DFT results

According to band alignment in G0W0 (on r2SCAN's bands), a (110)-oriented surface of zinc silicate phase II (remark: about 1.3 eV less on a face of like energy) has an E<sub>vac</sub> − E<sub>VBM</sub> at the G0W0 level of 9.83 eV and a depth of the G0W0 conduction band minimum below the vacuum level at the most stable surface of 4.10 eV.
According to r2SCAN+rVV10, antifluorite magnesium silicide has a bulk modulus B<sub>0</sub> of 59 GPa. Experiment gives it a bulk modulus of 55 GPa.
At the DFT (r2SCAN) level, Dy<sub>2</sub>Cd<sub>3</sub> (space group Cmcm) shows a bulk modulus B<sub>0</sub> of 59 GPa.
At the rev-vdW-DF2 level, joséite-A (Bi<sub>4</sub>TeS<sub>2</sub>) shows a net magnetization of 0.00 μB/atom.
At the DFT (r2SCAN) level, a (130)-oriented surface of lead metastannate (PbSnO<sub>3</sub>) (space group I4/m) shows a γ<sub>surf</sub> of 0.40 J/m2.
According to DFT (r2SCAN), Pb<sub>7</sub>In<sub>16</sub>ZrO<sub>40</sub> (space group Fmm2) has an atomic volume of 14.9 Å3/atom.
At the DFT (r2SCAN) level, YTaB<sub>4</sub> (space group Pbam) shows a net magnetization of 0.00 μB/atom.
At the DFT (r2SCAN) level, the (10-10) surface of Ag2InAlO4 (space group P-3m1) shows an IP of 5.51 eV.
According to DFT (r2SCAN), La2YAs2 (space group P4/mbm) has a bulk modulus B<sub>0</sub> of 67 GPa.
At the r2SCAN+rVV10 level, Sr<sub>3</sub>As<sub>4</sub> (space group Fdd2) shows an atomic volume of 28.3 Å3/atom. When it is measured, the volume is 28.30 Å³/atom (diffraction).
According to DFT (r2SCAN), MnRhBe<sub>2</sub> (space group Fm-3m) has a net magnetization of 0.83 μB/atom.
According to r2SCAN+rVV10, the (10-11) surface of LaIr3Ge2 (space group P6/mmm) has a γ<sub>surf</sub> of 1.74 J/m2.
According to DFT-PBEsol, a (107)-oriented surface of Re<sub>2</sub>Al (space group I4/mmm) has a γ<sub>surf</sub> of 3.19 J/m2.
According to DFT (r2SCAN), pyrite iron disulfide (space group Pa-3) (non-spin-polarized) has an atomic volume of 13.1 Å3/atom. In experiments on FeS2 (Pa-3), the volume is 13.25 Å³/atom (diffraction).
At the DFT (r2SCAN) level, MgRh<sub>2</sub>S<sub>4</sub> (space group Fd-3m) shows a shear modulus G of 39 GPa and an elastic modulus (E) of 103 GPa.
At the DFT (r2SCAN) level, YbPd<sub>3</sub>B (space group Pm-3m) shows an atomic volume of 15.6 Å3/atom. In the lab, YbPd3B (Pm-3m) shows a volume of 13.66 Å³/atom (diffraction).
At the DFT (r2SCAN) level, the (010) surface of TbFe2GeN (space group Cmcm) shows a γ<sub>surf</sub> of 1.65 J/m2.
At the DFT (r2SCAN) level, Ba2NdSbO6 (space group R-3) (remark: 4f moments left out) shows a net magnetization of 0.00 μB/atom.
At the DFT (r2SCAN) level, Cu5Si2S7 (space group Cc) shows an E<sub>f</sub> of -0.54 eV per atom.
According to DFT (r2SCAN), the Be interstitial in sodium gallate (NaGaO<sub>2</sub>) (space group Pbca) (remark: with the framework broken) has a binding energy for single-Be insertion of -1.52 eV.
At the r2SCAN+rVV10 level, In<sub>7</sub>NbSe<sub>20</sub> (space group P1) shows a shear modulus G of 11 GPa and an elastic modulus (E) of 27 GPa.
According to hybrid DFT (HSE06), gallium monoxide (GaO) (space group Imm2) has a calculated energy gap of 2.67 eV.
According to hybrid DFT (HSE06), SrMg<sub>2</sub>Sb<sub>2</sub> (space group P-3m1) has a calculated minimum vertical gap between the valence and conduction bands of 2.21 eV and a calculated SOC-corrected band gap of 1.27 eV.
At the DFT (r2SCAN) level, HfNi3P2 (space group C2/m) shows a net magnetization of 0.00 μB/atom.